DFT results

Calculations on BaZrP2O8 (P-3m1) with PET-OMat-S (machine-learned potential) yield a G_VRH of 36.72 GPa, a Young's modulus (Voigt–Reuss–Hill average) of 92.22 GPa, a single-crystal elastic constant C11 of 150.9 GPa, a single-crystal elastic constant C12 of 73.97 GPa, a single-crystal elastic constant C13 of 27.87 GPa and a single-crystal elastic constant C33 of 69.55 GPa.
With PBEsol+D3(BJ), we obtain for CdPb3O4 (P4mm) a computed lowest direct bandgap of 1.509 eV.
With PBE+D3, we obtain for Sr2Ca2As2O (Imm2) a computed bandgap energy of 1.04 eV.
With EAM (force field), we obtain for TaW5 (P2/m) an average volume per atom of 16.1 A^3/atom.
Calculations on RuNbO4 (Cmmm) (+2% biaxial strain in the (001) plane, other dimensions held) with SevenNet-0 (machine-learned potential) yield a strain energy Es of 11.57 meV atom⁻¹ and a mean in-plane stress (negative in compression) of 7.601 GPa.
With PBE, we obtain for Ta3VO10 (Pm) (-1% biaxial strain in the (001) plane) a computed bandgap energy of 1.42 eV.
In the lab, LiTaO3 (rhombohedral, R3c) shows a formation enthalpy of -1416 kJ/mol (powder, 298 K, oxide melt solution calorimetry with thermochemical cycle). Calculations on LiTaO3 (R3) (R3 order with 61% unlike pairs) with PBE yield a formation energy of -2.60 eV per atom.
In the lab, InP (F-43m) shows a microindentation hardness of 540 kgf/mm², or 5.3 GPa, a longitudinal speed of sound of 5.13 km/s, a transverse speed of sound of 3.1 km/s and a Debye temperature of 321 K. With GFN1-xTB (tight binding), we obtain for zinc-blende indium monophosphide (F-43m) a Vickers hardness (empirical model) of 3.921 GPa, a speed of sound (longitudinal, polycrystalline) of 4.755 km/s, a polycrystalline shear wave velocity of 2.392 km/s and a Debye temperature from elastic wave velocities of 267.3 K.
Experimentally, KCl (rock salt, Fm-3m) at ambient pressure has a band gap of 8.7 eV (mostly low-temperature values). With GW (G₀W₀@LDA), we obtain for rock-salt KCl (Fm-3m) (at 4 GPa) a computed bandgap energy of 8.57 eV.
In experiments on KGaF4 (Pnma), the volume is 14.56 Å³/atom (diffraction). With PBE, we obtain for KGaF4 (potassium tetrafluorogallate) (I-4m2) an average volume per atom of 17.3 A^3/atom.
Calculations on ZnCdSn2O6 (R3) with PBE yield an orientationally averaged effective hole mass (harmonic average) of 2.681 m₀.
With r2SCAN, we obtain for Zr2InC MAX phase (P63/mmc) (+2% biaxial strain in the (0001) plane, other dimensions held) (remark: doubtful: the average over energy may be far from the value at the Fermi level itself, and can even change the other way) a density of states N(E) averaged over approximately EF ± 0.2 eV of 0.268 states/eV per atom.
As measured, AuBr (P42/ncm) has a volume of 28.02 Å³/atom (diffraction). With r2SCAN+rVV10, we obtain for AuBr (aurous bromide) (P42/ncm) an average volume per atom of 27.4 A^3/atom.
Calculations on CuSe (cupric selenide) (Fm-3m) with PET-OMAD-S (machine-learned potential) yield a speed of sound (longitudinal, polycrystalline) of 4.363 km/s, a polycrystalline shear wave velocity of 1.779 km/s and a Debye temperature from elastic wave velocities of 237.8 K.
Calculations on BaCa2Ti3O9 (Cmmm) (at 4.5 GPa) with PBE yield an average volume per atom of 11.9 A^3/atom.
Calculations on alpha-trisilicon tetranitride (-1.5% biaxial strain in the (11-20) plane) with PBEsol yield a (11-20) out-of-plane strain of 1.063 %.